{"formula": "L10 FePt", "sg": "P4/mmm", "xc": "PBEsol+SOC", "density of states within about 0.2 eV of the Fermi level [states/eV per atom]": 0.669, "largest spin moment on one atom [μB]": 2.836, "largest orbital moment on one atom, in size [μB]": 0.062, "experiment": "ordered moment 2.8 μB (for Fe, by neutron diffraction, on a bulk sample)"}
{"formula": "FeCoPt", "sg": "P6_3/mmc, hexagonal", "case": "at 1.5 gigapascals", "xc": "DFT-r2SCAN", "density of states within about 0.2 eV of the Fermi level [states/eV per atom]": 0.295, "spin polarisation near the Fermi level [%]": -10.26, "largest spin moment on one atom [μB]": 3.084}
{"formula": "SrAuSn2", "sg": "Cmcm, orthorhombic", "case": "under uniaxial strain of +2% in the [100] direction", "xc": "optB88-vdW", "density of states within about 0.2 eV of the Fermi level [states/eV per atom]": 0.357}
{"formula": "AlB2-type CrB2", "case": "+1% equibiaxial strain in (0001)", "xc": "vdW-DF2", "density of states within about 0.2 eV of the Fermi level [states/eV per atom]": 0.752, "mean Fermi velocity [10⁵ m/s]": 2.845, "spin polarisation near the Fermi level [%]": 38.66, "largest spin moment on one atom [μB]": 1.245, "experiment": "unstrained CrB2 (hexagonal C32 (AlB2-type), P6/mmm): ordered moment 0.5 μB (single crystal, for Cr, neutron scattering)"}
{"formula": "Al2Cu", "sg": "I4_1/amd, tetragonal", "xc": "DFT-r2SCAN", "density of states within about 0.2 eV of the Fermi level [states/eV per atom]": 0.311, "energy relative to the I4/mcm structure [meV/atom]": 67.90}
{"formula": "AgMnF3", "sg": "Pm-3m, cubic", "xc": "SCAN", "density of states within about 0.2 eV of the Fermi level [states/eV per atom]": 0.180, "spin polarisation near the Fermi level [%]": 75.03, "largest spin moment on one atom [μB]": 4.519}
{"formula": "Ga2B2N3Sb", "sg": "P3m1", "case": "on the lattice of Ga2B2N3As", "xc": "rMGGAC", "density of states within about 0.2 eV of the Fermi level [states/eV per atom]": 0.167}
{"formula": "rock-salt ScN", "sg": "Fm-3m, cubic", "case": "-0.75% equibiaxial strain in (110)", "xc": "DFT (LDA)", "density of states within about 0.2 eV of the Fermi level [states/eV per atom]": 0.035, "energy relative to the unstrained cell [meV/atom]": 2.053, "mean in-plane stress, positive in tension [GPa]": -3.989}
{"formula": "AuIn3Bi3", "sg": "I4mm, tetragonal", "xc": "DFT (LDA)", "remark": "doubtful", "density of states within about 0.2 eV of the Fermi level [states/eV per atom]": 0.446}
{"formula": "Ta3W4", "sg": "R3m", "xc": "rSCAN", "density of states within about 0.2 eV of the Fermi level [states/eV per atom]": 0.577}
{"formula": "Sc4LiZnGa2", "sg": "P4/mmm, tetragonal", "xc": "vdW-DF", "density of states within about 0.2 eV of the Fermi level [states/eV per atom]": 0.698}
{"formula": "ordered Hf3Ge0.5Si0.5", "sg": "Pm-3, cubic", "xc": "DFT (LDA)", "density of states within about 0.2 eV of the Fermi level [states/eV per atom]": 1.119}